[PET-MAD-S 1.6 (machine-learned potential)] Pb4HgTe5 (space group I4/mmm), under biaxial strain of +1% in the (001) plane: mean atomic volume = 34.5 Å³/atom
[PET-MAD-S 1.6 (machine-learned potential)] TaSiC2 (space group P3m1): GH = 96.99 GPa, VRH-averaged elastic modulus E = 251.7 GPa, C11 = 352.2 GPa, C12 = 90.15 GPa, C13 = 159.6 GPa, C33 = 348.0 GPa
[r²SCAN-L] Nb6MoPd (space group Cmmm), external pressure of 12 GPa: calculated band gap Eg = 0.00 eV
[DFT (r2SCAN)] Sc2Rh4ZnAl (space group P4/mmm): mass per unit volume = 8.338 g/cm³, average nearest-neighbour interatomic distance = 2.671 Å, a-axis length = 4.371 Å, lattice parameter c = 6.191 Å, average Zn-site bond length (14 nearest neighbors) = 2.864 Å
[DFT (r2SCAN)] CaMn2O5 (space group Pmmn), +2% axial strain in the [001] direction: highest spin magnetic moment among all atomic sites = 2.680 μ_B, strain-induced change in total energy = 0.848 meV/atom, uniaxial stress (tension positive) = 0.883 GPa
[r²SCAN+D3(BJ)] C12H24N2S2 (space group P-1), external pressure of 4.5 GPa: a-axis length = 4.096 Å, b = 5.723 Å, lattice parameter c = 13.30 Å, mass per unit volume = 1.513 g/cm³, average nearest-neighbour interatomic distance = 1.122 Å, d_min(S–first shell) = 1.663 Å
[hybrid DFT (HSE06)] Ag2CdSiSe3Te (space group Cm), external pressure of 1.5 GPa: calculated minimum direct band gap = 1.339 eV, harmonic mean of the directional hole effective masses = 0.789 m_0
[rev-vdW-DF2] ordered Cd2Ge0.5Si0.5O4 (space group P2/m), under biaxial strain of +1.6% in the (010) plane: calculated minimum direct band gap = 0.414 eV
[DFT-PBEsol] ZrGeSi4N8 (space group I-4) (remark: doubtful): harmonic mean of the directional hole effective masses = 2.083 m_0
[DFT-PBEsol] CdF2 (space group Pnma), +3% biaxial strain in the (010) plane, other dimensions held (remark: doubtful): harmonic mean of the directional hole effective masses = 6.051 m_0
[r²SCAN+D3(BJ)] C14H4Br10 (space group P-1), external pressure of 2 GPa: calculated minimum direct band gap = 2.692 eV
[r²SCAN+D3(BJ)] TeAsI (space group Cm), Pm ordered phase, 50% dissimilar pairs: energy difference ΔE with respect to the P21/m ordered configuration = 2.077 meV/atom
[MACE-MPA-0 (machine-learned potential)] Ta4Au (space group Fmmm), under biaxial strain of +0.8% in the (001) plane: strain-induced change in total energy = 1.681 meV/atom, average in-plane normal stress (+ tensile, − compressive) = 1.835 GPa
[GW (G0W0@PBEsol)] Ge2O3H2 (space group R-3): calculated band gap Eg = 7.22 eV
[hybrid DFT (HSE06)] rhombohedral perovskite BiAlO3, under biaxial strain of +0.5% in the (11-20) plane: calculated minimum direct band gap = 4.220 eV
[DFT-PBEsol] Pb2FeTaO6 (space group P4/mmm) (remark: not the ground state): DOS near EF (about ±0.2 eV) = 0.313 states/eV per atom, spin polarization near the Fermi level = -49.94 %, highest spin magnetic moment among all atomic sites = 3.129 μ_B; vs experiment: Pb2FeTaO6 (alloy, R3m): ordered moment 3.08 μB (for Fe, 10 K, neutron powder diffraction)
[optB86b-vdW] Ni2Si (space group Fm-3m): DOS near EF (about ±0.2 eV) = 0.706 states/eV per atom, ⟨vF⟩ = 4.415 10⁵ m/s
[r²SCAN+rVV10] Co5WSi4 (space group P4/mmm): DOS near EF (about ±0.2 eV) = 0.277 states/eV per atom, spin polarization near the Fermi level = 50.71 %, highest spin magnetic moment among all atomic sites = 0.917 μ_B
[DFT-PBEsol] Sr2HfNiO6 (space group P4/mmm): E_form = -2.53 eV per atom
[hybrid DFT (HSE06)] In4Al2P3Sb2As (space group R3), under biaxial strain of -0.75% in the (10-10) plane: mean atomic volume = 26.7 Å³/atom
[DFT (r2SCAN)] Au3Ag4Cu2Sn3 (space group P3m1): DOS near EF (about ±0.4 eV) = 0.330 states/eV per atom
[WC] Ta4Pt5 (space group I4/mmm): DOS near EF (about ±0.2 eV) = 0.953 states/eV per atom
[DFT (r2SCAN)] InPbSb (space group P6_3mc): mean atomic volume = 31.8 Å³/atom
[DFT-PBEsol] Sc2Ni9Ga (space group P4/mmm): net magnetic moment μ = 0.13 μ_B/atom